Computed values

formula & symmetry & case & expt. & method & remark & result \\
\hline
ordered Cd$_{0.25}$Mg$_{0.25}$Zn$_{0.5}$Te & Pmm2 & +1.5% uniaxial deformation along [010] & - & PBE & - & unit-cell parameter a 4.492 Å; b-axis length 9.109 Å; lattice constant c 6.364 Å; density ρ 4.960 g/cc; average nearest-neighbor distance 2.733 Å; minimum first-shell distance around Cd 2.847 Å \\
CoNi$_2$TeO$_6$ & R3 & +3% (0001) biaxial strain, out-of-plane dimension fixed & - & PBE & - & theoretical electronic band gap 0.00 eV \\
SbTaS4 & P3m1 & - & - & PBEsol & doubtful: it includes the strain energy of another functional's geometry & formation energy from the elements -0.56 eV atom⁻¹ \\
CaZn$_3$O$_4$ & Amm2 & - & - & rigid-ion Morse (force field) & - & softest optical mode frequency at q = 0 (negative if unstable) 40.83 cm⁻¹ \\
ZnAl2P2I2 & C2 & +2% biaxial strain in the (001) plane, other dimensions held & - & MACE-MPA-0 (machine-learned potential) & - & E(ε) − E(0) 4.716 meV/atom; avg. in-plane stress (+ = tension) 1.223 GPa \\
ordered InP$_{0.5}$As$_{0.5}$ & R3m & - & - & PBE+D2 & doubtful: it includes the strain energy of another functional's geometry & formation energy from the elements 0.02 eV atom⁻¹ \\
Ba2Bi2O5 & P21/c & +1.2% biaxial strain in the (001) plane & - & PBE & - & effective mass of electrons 0.65 m_e \\
ZrSSe & - & sheet & - & PW91 & - & theoretical electronic band gap 0.35 eV \\
tetragonal WSi$_2$ & - & - & volume 13.48 Å³/atom (diffraction) & optB88-vdW & - & atomic volume 13.8 Å³/atom \\
Rb$_5$KCo$_2$O$_5$ & Cm & - & - & r2SCAN & - & net magnetization 0.00 Bohr magnetons per atom \\
CoRuGeSi & Pmn2$_1$ & - & - & LDA & - & electronic density of states near the Fermi level (within about 0.2 eV) 0.620 states/eV per atom; spin polarisation near the Fermi level -6.77 %; largest local spin magnetic moment μ$_{spin}$ 0.309 Bohr magnetons \\
CuPt & P4/mmm & under 1.5 GPa & - & MEAM (force field) & - & atomic volume 13.4 Å³/atom \\
Pb$_2$MnHgO$_4$ & P4/mmm & - & - & LAK & - & net magnetization 0.00 Bohr magnetons per atom \\
HfPtSe$_4$ & P2/m & under biaxial strain of +1% in the (100) plane & - & GW (G0W0 from PBE) & - & theoretical electronic band gap 0.84 eV \\
MoAg & Cmmm & uniaxial [001] strain of +2%, laterally clamped & - & PET-OMAD-S (machine-learned potential) & without LO-TO splitting & top zone-centre optical mode 194 cm⁻¹ \\
Fe$_5$Mn$_4$Pt & P4/mmm & - & - & PBEsol & - & theoretical electronic band gap 0.00 eV \\
SnO$_2$ & C222$_1$ & - & SnO2 (rutile, P42/mnm): band gap 3.8 eV (powder, UV-vis-NIR diffuse reflectance) & HSEsol & - & theoretical electronic band gap 3.65 eV \\
Cs$_2$BaHfS$_4$ & P$\bar{3}$m1 & - & - & PBE & - & unit-cell parameter a 4.090 Å; lattice constant c 17.18 Å; density ρ 4.737 g/cc; average nearest-neighbor distance 2.986 Å \\
Mg$_2$PbBiBr$_3$ & P4/mmm & - & - & PET-OMat-S (machine-learned potential) & without LO-TO splitting & top zone-centre optical mode 214 cm⁻¹ \\
Ag$_6$ZnSn & Pmm2 & under 10 GPa & - & PET-MAD-S 1.6 (machine-learned potential) & - & atomic volume 16.1 Å³/atom \\
anatase TiO$_2$ & - & +2% (001) biaxial strain, out-of-plane dimension fixed & unstrained TiO2 (anatase, I41/amd): highest zone-centre phonon 639 cm⁻¹ (powder, Raman) & PBEsol+D3(BJ) & without LO-TO splitting & top zone-centre optical mode 574 cm⁻¹ \\
BaSrZrTiO6 & P42/m & - & - & PBEsol & - & density ρ 5.776 g/cc; average nearest-neighbor distance 2.144 Å; unit-cell parameter a 5.719 Å; lattice constant c 8.086 Å \\
Li$_2$NbSe$_2$ & Fmm2 & - & - & SevenNet-0 (machine-learned potential) & - & highest zone-center phonon frequency of the computed cell 390.5 cm⁻¹; energy difference ΔE with respect to the P$\bar{4}$m2 arrangement having 67% dissimilar-atom pairs -115.0 meV/atom \\
MoSeTe & - & isolated sheet, in the HfSeTe lattice & - & r2SCAN & doubtful & WF 5.11 eV \\